Calculated properties

Formula	Space group	Case	Functional	Cell volume per atom [Å³/atom]	measured
Sm5Si3C	P63/mcm, hexagonal	-	DFT (r2SCAN)	23.9	-
Mg2Ni4Ga3	Cmce, orthorhombic	-	DFT (r2SCAN)	13.8	-
AlSiCN	Pmn21	-	HSE06+D3	10.1	-
CaAl4O7 (calcium dialuminate)	C2/c, monoclinic	-	hybrid DFT (HSE06)	12.4	volume = 12.43 Å³/atom (diffraction)
NaCd	Fd-3m	-	DFT (r2SCAN)	23.9	-
Pd3Sb2P	Cmc21, orthorhombic	-	DFT (r2SCAN)	18.7	-
Ba3Pt2O7	Cc	-	r²SCAN+rVV10	15.9	-
GeSb2Se4	R-3m, rhombohedral	-	r²SCAN+rVV10	25.6	-
Hg7Cd4	P-6m2, hexagonal	-	r²SCAN+rVV10	23.5	-
Ca3Pb2O7	Cmc21	-	DFT (r2SCAN)	14.2	-
BiSb2Te3	P-3m1, trigonal	-	DFT (r2SCAN)	34.6	-
Lu2Cu3Ga	Cm, monoclinic	spin polarization neglected	DFT (r2SCAN)	17.2	-
PdAs2O6 (palladium metaarsenate)	P-31m, trigonal	-	DFT (PBEsol)	10.5	-
Cu3VSe4	P-43m	-	DFT (PBEsol)	20.9	-
Sc4NiTe	Pnma	-	r²SCAN+rVV10	20.8	-
Mn3Fe3Ga2	Pmmm, orthorhombic	-	DFT (r2SCAN)	13.1	-
ScPt2Cu	P4/mmm, tetragonal	-	DFT (r2SCAN)	15.1	-
Sc2ZnGa5	P4/mmm, tetragonal	-	DFT (r2SCAN)	16.6	-
Mg2Zn2Te3Se	C2, monoclinic	-	r²SCAN+rVV10	28.9	-
Sc6Co5	I4/mmm, tetragonal	-	DFT (r2SCAN)	16.5	-
Sr2Cu2ThS5	C2/m	-	hybrid DFT (HSE06)	22.6	-
Mo24GaSi7	Im-3, cubic	-	DFT (r2SCAN)	14.6	-
zinc-blende cadmium telluride	-	-	hybrid DFT (HSE06)	35.5	volume = 34.01 Å³/atom (diffraction)
Na2ZnGe2S6	Cc, monoclinic	-	DFT (r2SCAN)	23.3	volume = 22.68 Å³/atom (293 K, diffraction)
LiZnGaSe3	Cm	-	r²SCAN+rVV10	22.7	-
Cu2CdSnSeS3	Cm	-	r²SCAN+rVV10	21.7	-
Sr2AuP	P21/m, monoclinic	-	r²SCAN+rVV10	27.4	-
Li2Co3B2	Pbam, orthorhombic	-	DFT (r2SCAN)	9.0	-
Ge23SbO48	C2	-	r²SCANh	13.7	-
La4Ti9Si4O30	C2/m, monoclinic	-	DFT (r2SCAN)	11.8	-
AgHf12Sn3O32	P1, triclinic	-	DFT (r2SCAN)	12.2	-
WMo31O48	R3, rhombohedral	-	r²SCAN+U	12.0	-